Calculations on orthorhombic SnGeTe₂ (space group #26) with hybrid DFT (HSE06) yield a theoretical bandgap energy of 0.55 eV.

Calculations on the (100) surface of Sc2Cu2In (space group P4/mbm) (3.6 Å film) with hybrid DFT (HSE06) yield a theoretical bandgap energy of 0.00 eV.

Calculations on tetragonal Na₄OBr₂ (space group #139) with DFT (LDA) yield a theoretical bandgap energy of 2.07 eV.

Calculations on YScRhPd (space group Imm2) with DFT-PBEsol yield a theoretical bandgap energy of 0.00 eV.

Calculations on the monoclinic Sr₃In₄Ge₂(110) surface (space group #12) (17.2 Å slab) with hybrid DFT (HSE06) yield a theoretical bandgap energy of 0.00 eV.

With HSE12s, we obtain for the (110) surface of NbNi2Sn (space group Fm-3m) (6.5 Å film) a theoretical bandgap energy of 0.00 eV. As measured, bulk NbNi2Sn (Heusler, Fm-3m) has a band gap of 0 eV (a metal, no gap).

Calculations on the (001) surface of Ag8Al3 (space group C2/m) (10.1 Å film) with LDA (VWN) yield a theoretical bandgap energy of 0.00 eV.

Calculations on the orthorhombic VPd₁₁(010) surface (space group #65) (11.6 Å slab) with HSEsol yield a theoretical bandgap energy of 0.00 eV.

With DFT-PBEsol, we obtain for a film, in (101̄0) orientation, of FeB₂ (~10 Å thick, outermost Fe replaced by Co) a theoretical bandgap energy of 0.00 eV.

Calculations on Ag5BiTe6 (space group C2/m) with hybrid DFT (HSE06) yield a theoretical bandgap energy of 0.00 eV.

With DFT (r2SCAN), we obtain for the orthorhombic K₂MgH₃F(001) surface (space group #71) (13.3 Å slab) (remark: doubtful) a theoretical bandgap energy of 3.62 eV.

With hybrid DFT (HSE06), we obtain for orthorhombic Pt₃Ni (space group #47) a theoretical bandgap energy of 0.00 eV.

Calculations on hexagonal MgMn₂Zn₃Se₆ (space group #189) with DFT-PBEsol yield a theoretical bandgap energy of 0.00 eV.

With hybrid DFT (HSE06), we obtain for the tetragonal Ca₄Zn₃In(100) surface (space group #139) (10.4 Å slab) a theoretical bandgap energy of 0.00 eV.

Calculations on the cubic YScPd₂(110) surface (space group #225) (7.1 Å slab) with DFT-PBEsol yield a theoretical bandgap energy of 0.00 eV.

With hybrid DFT (HSE06), we obtain for the monoclinic CaPSe₃(110) surface (space group #14) (9.0 Å slab) a theoretical bandgap energy of 0.96 eV.

With vdW-DF2, we obtain for the tetragonal Sc₃Pt₂In(101) surface (space group #123) (12.6 Å slab) a theoretical bandgap energy of 0.00 eV.

Calculations on the hexagonal HfAuAl(101̄0) surface (space group #189) (17.5 Å slab) with DFT (r2SCAN) yield a theoretical bandgap energy of 0.00 eV.

Calculations on the (010) surface of Y2Zr2O7 (space group C2/m) (4.7 Å film) with HSE12 yield a theoretical bandgap energy of 4.99 eV.

With hybrid DFT (HSE06), we obtain for the monoclinic Mg₃ZnO₄(010) surface (space group #8) (8.2 Å slab) a theoretical bandgap energy of 4.14 eV.

Calculations on InSe3 (space group P1) with HSE06+D3 yield a theoretical bandgap energy of 1.55 eV.

With r2SCAN+rVV10, we obtain for the (100) surface of TiRuAgAl (space group I-4m2) (7.5 Å film) a theoretical bandgap energy of 0.00 eV.

With HSEsol, we obtain for the monoclinic In₃GaAl₂N₆(100) surface (space group #5) (14.9 Å slab) a theoretical bandgap energy of 1.91 eV.

With DFT-PBEsol, we obtain for the tetragonal LaVO₄(001) surface (space group #88) (11.9 Å slab) a theoretical bandgap energy of 2.94 eV. In the lab, bulk LaVO4 (monoclinic monazite, P21/c) shows a band gap of 3.5 eV (powder).

Calculations on the (010) surface of Pd2P (space group Cmc21) (8.3 Å film) with BEEF-vdW yield a theoretical bandgap energy of 0.00 eV.

Calculations on the triclinic NaIBr₃(100) surface (space group #2) (11.1 Å slab) with N12-SX yield a theoretical bandgap energy of 2.42 eV.

With optB88-vdW, we obtain for Ta8Co (space group I4/mmm) a theoretical bandgap energy of 0.00 eV.

Calculations on a two-dimensional (2D) nanosheet of monoclinic LiTlCl₄ (space group #12) (3 ML) with r2SCAN+D4 yield a theoretical bandgap energy of 2.61 eV.

With hybrid DFT (HSE06), we obtain for the cubic ZrRuFeSn(110) surface (space group #216) (8.9 Å slab) a theoretical bandgap energy of 0.00 eV.

With hybrid DFT (HSE06), we obtain for rock-salt SrS a theoretical bandgap energy of 3.46 eV. Experimentally, SrS (Fm-3m) has a band gap of 4.1 eV (298 K).

With DD-RSH-CAM, we obtain for rhombohedral Zn₂SnGeO₆ (space group #146) a theoretical bandgap energy of 4.47 eV.

With r2SCAN+SOC, we obtain for monoclinic PtAuAg₂ (space group #12) a theoretical bandgap energy of 0.00 eV.